DFT results

Compound  Symmetry  System  Method  Remark  Result  experiment
Cu$_{2}$LaYS$_{4}$  I-4m2, tetragonal  -  HSE  -  ΔE$_{f}$ -1.41 eV/atom  -
Co3Pt2PdNi2  Pmmm  -1.2% uniaxial strain along [001]  r²SCAN  -  R at 589 nm 69.36 %; index of refraction n for 589 nm light 2.649; Im(ñ) at 589 nm 4.611; index of refraction n for 193 nm light 1.148; Im(ñ) at 193 nm 1.664  -
tin carbide  P6$_{3}$mc, hexagonal  under uniaxial strain of +0.8% in the [11-20] direction  TPSS  -  average electron effective mass 0.06 m0  -
Co2GaGe  Fm-3m  on the lattice of Co2AlGe  BEEF-vdW  -  Θ$_{D}$ (elastic) 374.6 K  -
ZnCuSi2O6  R3  -  r²SCAN  -  DOS within ~0.2 eV of E$_{F}$ 0.351 states/eV per atom; spin polarization near the Fermi level -100 %; maximum local spin moment 0.661 μB  -
Fe5Al3  Im-3m  -  GGA-PBEsol  -  volume 11.2 Å³/atom  -
8H-ZnS  P63mc  started as P63mc  CAM-B3LYP  -  theoretical band gap 6.05 eV  band gap 3.83 eV (8H)
Nb2Hf2C3  R3m  -  MACE-MPA-0 (machine-learned potential)  without LO-TO splitting  highest Γ-point phonon frequency 625 cm⁻¹  -
ordered Si$_{0.5}$Sn$_{0.5}$  I-4, tetragonal  -  MS2  -  theoretical band gap 0.81 eV  -
LiVSe2  R3m  -  HSE  -  theoretical minimum direct band gap 0.877 eV  -
CoPt$_{3}$Ni$_{3}$  Imm2, orthorhombic  lattice fixed to that of CoAu$_{3}$Ni$_{3}$  GGA-PBEsol  -  DOS within ~0.2 eV of E$_{F}$ 1.407 states/eV per atom; spin polarization near the Fermi level -56.18 %; maximum local spin moment 1.980 μB  -
MnFe$_{5}$Tl$_{4}$  P4/mmm, tetragonal  lattice fixed to that of MnFe$_{5}$Al$_{4}$  GGA-PBEsol  -  DOS within ~0.2 eV of E$_{F}$ 1.151 states/eV per atom; spin polarization near the Fermi level -48.07 %; maximum local spin moment 1.526 μB  -
TaMo$_{2}$Se$_{4}$Te$_{2}$  P3m1, trigonal  -  r2SCAN+D3(BJ)  -  volume 23.0 Å³/atom  -
BaEu$_{4}$Y$_{4}$  I4/mmm, tetragonal  -  GGA-PBEsol  -  DOS within ~0.2 eV of E$_{F}$ 1.647 states/eV per atom; spin polarization near the Fermi level 14.51 %; isotropic shear modulus μ (Hill approximation) 14.34 GPa; Young's modulus (Voigt–Reuss–Hill average) 36.04 GPa; elastic tensor component C$_{11}$ 49.11 GPa; elastic tensor component C$_{12}$ 3.47 GPa  -
Sb$_{4}$Te$_{3}$  R-3m, rhombohedral  ε$_{biax}$ = -2.25% in the (0001) plane  r2SCAN+D3(BJ)  -  strain energy E$_{s}$ 7.971 meV per atom; average in-plane stress (σ$_{xx}$ + σ$_{yy}$)/2 (tensile > 0) -1.732 GPa  -
β-indium monoselenide  -  under uniaxial strain of +2% in the [0001] direction  optPBE-vdW  -  minimum optical phonon frequency ω$_{min}$ at the Γ point (imaginary modes negative) 14.74 cm⁻¹  -
Co$_{7}$Pd  P-6m2, hexagonal  ε$_{biax}$ = -0.5% in the (10-10) plane  MACE-MPA-0 (machine-learned potential)  -  volume 11.5 Å³/atom  -
aluminum selenide  Pna2$_{1}$, orthorhombic  under uniaxial strain of +1.6% in the [100] direction  TPSSh  -  theoretical minimum direct band gap 1.796 eV  unstrained Al2Se3 (defect wurtzite, P63mc): band gap 3.1 eV (300 K)
zirconium trisulfide  P2$_{1}$/m, monoclinic  under uniaxial strain of -2.25% in the [001] direction  rev-vdW-DF2  doubtful: two programs disagree under rev-vdW-DF2  average electron effective mass 0.81 m0  -
MgCd2ZnTe4  Pmm2  -  GGA-PBEsol  doubtful  average high-frequency dielectric constant 8.006; orientationally averaged refractive index in the long-wavelength limit 2.829  -
fluorite-type germanium dioxide  -  -  r2SCAN+D3(BJ)  -  ΔE$_{f}$ -1.15 eV/atom  GeO2 (phase not stated): formation enthalpy -580 kJ/mol (298 K)
LiLa$_{2}$FeO$_{6}$  R-3, rhombohedral  under uniaxial strain of -1.5% in the [0001] direction  GGA-PBEsol  not the ground state  hole effective mass m$_{h}$* harmonically averaged over directions 1.090 m0; maximum local spin moment 2.273 μB; strain energy E$_{s}$ 1.723 meV per atom; uniaxial stress (tension positive) -3.177 GPa  -
Pd4Cu5  Immm  -  EAM (force field)  -  minimum optical phonon frequency ω$_{min}$ at the Γ point (imaginary modes negative) 42.55 cm⁻¹  -
potassium azide  R-3m, rhombohedral  -  rMS-RPBEl  -  hole effective mass m$_{h}$* harmonically averaged over directions 2.906 m0  -
V$_{2}$RhNi$_{8}$  C2/m, monoclinic  -  MACE-MPA-0 (machine-learned potential)  -  minimum optical phonon frequency ω$_{min}$ at the Γ point (imaginary modes negative) 127.6 cm⁻¹  -
FeCo$_{2}$Pd$_{5}$  Cmmm, orthorhombic  -  HSE  -  theoretical band gap 0.00 eV  -
K$_{3}$TaSeTe$_{3}$  R3m, rhombohedral  under uniaxial strain of -0.5% in the [0001] direction  HSE  -  theoretical minimum direct band gap 2.069 eV; hole effective mass m$_{h}$* harmonically averaged over directions 0.706 m0  -
V2N  I41/amd  -  MACE-MPA-0 (machine-learned potential)  -  minimum optical phonon frequency ω$_{min}$ at the Γ point (imaginary modes negative) 95.73 cm⁻¹  -
GaAl4N2As3  I-4m2  at 3 GPa  r2SCAN-L  -  theoretical band gap 0.00 eV  -
Gd$_{3}$In$_{3}$Si  Imm2, orthorhombic  -  mBEEF  doubtful: the average over energy may be far from the value at the Fermi level itself, and can even change the other way  DOS within ~0.2 eV of E$_{F}$ 0.462 states/eV per atom  -
Fe$_{4}$IrAl$_{5}$  P4/mmm, tetragonal  -  MS-B86bl  -  net magnetization 0.25 μ_B/atom  -
C2H4N4  Cc  -  rVV10  -  volume 9.6 Å³/atom  volume 10.35 Å³/atom (296 K, diffraction)